## monoclinic Cd7HgSe7Te [Cm]
r2SCAN results
theoretical largest spacing between adjacent energy levels near the Fermi level: 0.569 eV
theoretical gap between the highest occupied and lowest unoccupied levels: 0.569 eV

## monoclinic TlSbP2S6 [P2_1]
GW (G0W0@r2SCAN) results
theoretical largest spacing between adjacent energy levels near the Fermi level: 3.162 eV
theoretical gap between the highest occupied and lowest unoccupied levels: 3.162 eV
observed: band gap = 2.34 eV (powder, diffuse reflectance)

## Ta3V3O13 [Cm], N substituting for O (site 12 of 13), 1 in 26
HSE06 results
remark: doubtful: the cells may differ in a second way, such as a distortion that only some of them made, so their differences needn't come from the stated change
theoretical largest spacing between adjacent energy levels near the Fermi level: 2.127 eV
theoretical gap between the highest occupied and lowest unoccupied levels: 2.127 eV

## monoclinic InVO4 [C2/m], Ag substituting for In (site 2 of 2), 1 in 4
HSE06 results
theoretical largest spacing between adjacent energy levels near the Fermi level: 2.781 eV
theoretical gap between the highest occupied and lowest unoccupied levels: 1.746 eV
total magnetic moment per cell: 2 μB
largest on-site spin moment: 0.863 μB

## hexagonal Ba4Ta2O9 [P6_3/m], Bi(Ba) center (site 3 of 3), 1-in-8 replacement
r2SCAN results
theoretical largest spacing between adjacent energy levels near the Fermi level: 1.510 eV
theoretical gap between the highest occupied and lowest unoccupied levels: 1.032 eV

## tetragonal YbOBr [P4/nmm], Cl(Br) center, 1-in-8 replacement
optB86b-vdW results
remark: doubtful; 4f levels left out
theoretical largest spacing between adjacent energy levels near the Fermi level: 4.158 eV

## Y3Sc2InN6 [P-3m1], neutral Y-on-Sc antisite, 36-atom cell
HSE06 results
theoretical largest spacing between adjacent energy levels near the Fermi level: 1.401 eV
theoretical gap between the highest occupied and lowest unoccupied levels: 1.401 eV

## monoclinic CrAuSe4 [P2/m], Mo(Cr) center, 1-in-4 replacement
HSE06 results
theoretical largest spacing between adjacent energy levels near the Fermi level: 0.544 eV
theoretical gap between the highest occupied and lowest unoccupied levels: 0.544 eV
total magnetic moment per cell: 0.000 μB
largest on-site spin moment: 3.136 μB

## trigonal TiPtS4 [P-3m1], S(Pt)[0] center, 36-site supercell
HSE06+D3(BJ) results
theoretical largest spacing between adjacent energy levels near the Fermi level: 0.309 eV
theoretical gap between the highest occupied and lowest unoccupied levels: 0.309 eV

## YScCS [R3m]
HSE06 results
theoretical largest spacing between adjacent energy levels near the Fermi level: 0.378 eV
theoretical gap between the highest occupied and lowest unoccupied levels: 0.378 eV

## monoclinic Sr4P2ClBr [P2/m]
HSE06 results
theoretical largest spacing between adjacent energy levels near the Fermi level: 2.243 eV
theoretical gap between the highest occupied and lowest unoccupied levels: 2.243 eV

## Ta2SnO6 [C2/c], V substituting for Ta, 12.5% V
GW (G0W0@r2SCAN) results
theoretical largest spacing between adjacent energy levels near the Fermi level: 2.853 eV
theoretical gap between the highest occupied and lowest unoccupied levels: 2.853 eV